Computed values

BaCuTe₂ (barium copper telluride) (space group #119) / WC (remark: without LO-TO splitting) / highest zone-center phonon 180 cm⁻¹
PdRuF6 (space group R-3), -0.5% biaxial strain in the (0001) plane / DFT (PBEsol) / energy relative to the unstrained cell 0.069 meV/atom / mean in-plane stress, positive in tension -0.217 GPa
double perovskite Ba₂CdWO₆ / HSEsol / theoretical smallest direct gap 4.826 eV
TiSiC₂ (space group #186) / DFT (r2SCAN) / electron effective mass 0.41 electron masses
Mo2P3 (space group P-6m2), +0.75% biaxial strain in the (0001) plane / PET-MAD-S 1.6 (machine-learned potential) / volume 15.6 Å³ per atom
CuZn₂AlSe₄ (copper zinc aluminum selenide) (space group #121) / optB88-vdW / electron effective mass 0.11 electron masses
EuCoGe₃ (europium cobalt germanide) (space group #107) / SevenNet-l3i5 (machine-learned potential) / volume 18.6 Å³ per atom
vacancy-ordered double perovskite Cs₂HfI₆ / DD-r2SCANH / theoretical smallest direct gap 4.137 eV
BaIn₂O₄ (barium indium oxide) (space group #227), at a pressure of 6 GPa / DFT (PBEsol) / volume 15.2 Å³ per atom; vs observed: BaIn2O4 (P21/c) at ambient pressure: volume 14.68 Å³/atom (diffraction)
In₂SnSb (indium tin antimonide) (space group #160) / DFT (r2SCAN) / volume 29.3 Å³ per atom
ScGaO3 (space group R-3c) / WC / hole mass (harmonic mean over directions) 1.020 m_e
ordered Sn₀.₂₅Si₀.₇₅O₂ (space group #71) / DFT (PBEsol) / mean electronic relative permittivity 3.771 / long-wavelength refractive index (mean over directions) 1.942
MgZnO2 (space group P4/nmm), -1% biaxial strain in the (001) plane / PBEsol+U / theoretical smallest direct gap 3.115 eV; vs observed: MgZnO2 (alloy, P63mc): band gap 4.5 eV (film)
Nb-Mo-Pt compound Nb₄Mo₃Pt (space group #47) / r2SCAN+D3(BJ)-ATM / volume 16.6 Å³ per atom
ilmenite NiTiO3 (space group R-3), -1% uniaxial strain along [0001] / DFT (PBEsol) (remark: not the ground state) / lowest optical phonon at the zone centre (negative if imaginary) 196.5 cm⁻¹
Al2AsSb (space group P-4m2), -1% uniaxial strain along [110] / GAM / volume 27.2 Å³ per atom
K₂NiF₂Br₂ (space group #12) / DFT (PBEsol) / shear modulus (Hill average) 12.54 GPa / Young's modulus (Hill average) 32.36 GPa / largest spin moment on one atom 1.487 μB / Poisson's ratio (Hill average) 0.291 / longitudinal speed of sound in a polycrystal 3.400 km/s / transverse speed of sound in a polycrystal 1.847 km/s
Ti₃Se₂Te₄ (space group #164) / rVV10 / density of states within about 0.2 eV of the Fermi level 0.506 states/eV per atom / shear modulus (Hill average) 20.73 GPa / Young's modulus (Hill average) 52.11 GPa / elastic constant C11 85.07 GPa / elastic constant C12 23.24 GPa / elastic constant C13 18.77 GPa
ScNi₂Si (scandium nickel silicide) (space group #194) / r2SCAN-L / theoretical band gap 0.00 eV
ordered ZnS₀.₈Te₀.₂ (space group #156), -1% uniaxial strain parallel to [11̄00] / hybrid DFT (HSE06) (remark: without LO-TO splitting) / highest zone-center phonon 340 cm⁻¹
CsGaAsH (space group #156) / DFT (PBEsol) (remark: doubtful) / mean electronic relative permittivity 9.164 / long-wavelength refractive index (mean over directions) 3.027
ordered In₀.₂₅Al₀.₇₅Sb (space group #215) / DFT (PBEsol) (remark: without LO-TO splitting) / highest zone-center phonon 320 cm⁻¹
KTlPdCl₃Br (space group #6) / PET-OMat-S (machine-learned potential) / shear modulus (Hill average) 5.97 GPa / Young's modulus (Hill average) 15.37 GPa / highest zone-centre vibration of the computed cell 310.4 cm⁻¹ / energy of mixing from Tl2PdCl3Br and K2PdCl3Br in the Amm2 structure 0.138 meV/atom / Poisson's ratio (Hill average) 0.286 / longitudinal speed of sound in a polycrystal 2.274 km/s
Na₃HF₂ (space group #71), +1.6% uniaxial strain parallel to [001] / SevenNet-0 (machine-learned potential) / volume 13.4 Å³ per atom
Nb-W-Mo compound Nb₂W₃Mo₄ (space group #164), +1% biaxial strain parallel to (0001), zero out-of-plane strain / PET-MAD-S 1.6 (machine-learned potential) / energy relative to the unstrained cell 4.365 meV/atom / mean in-plane stress, positive in tension 4.240 GPa
Mg-Sc-Ru compound MgScRu (space group #189) / DFT (PBEsol) / theoretical band gap 0.00 eV
Mo-Ag compound Mo₇Ag (space group #123) / WC (remark: doubtful: it includes the strain energy of another functional's geometry) / formation energy 0.24 eV per atom
Sb₂AlAs₃ (space group #164) / PET-MAD-S 1.6 (machine-learned potential) / volume 22.4 Å³ per atom
InGaTe3 (space group Cmc21) / r2SCAN+rVV10 / theoretical band gap 0.79 eV
YScZnNi (space group F-43m) / SCAN / density of states within about 0.2 eV of the Fermi level 0.618 states/eV per atom / mean Fermi velocity 4.356 10⁵ m/s
1T-TiTe₂ (space group #164), +1.5% strain along [11̄00], no Poisson relaxation / DFT (LDA) / theoretical band gap 0.00 eV; vs observed: unstrained TiTe2 (P-3m1): band gap 0 eV (metallic, no gap)
CaNiC₂ (calcium nickel carbide) (space group #38) / DFT (r2SCAN) / density of states within about 0.2 eV of the Fermi level 0.110 states/eV per atom / shear modulus (Hill average) 79.74 GPa / Young's modulus (Hill average) 195.8 GPa / Poisson's ratio (Hill average) 0.228 / longitudinal speed of sound in a polycrystal 7.449 km/s / transverse speed of sound in a polycrystal 4.424 km/s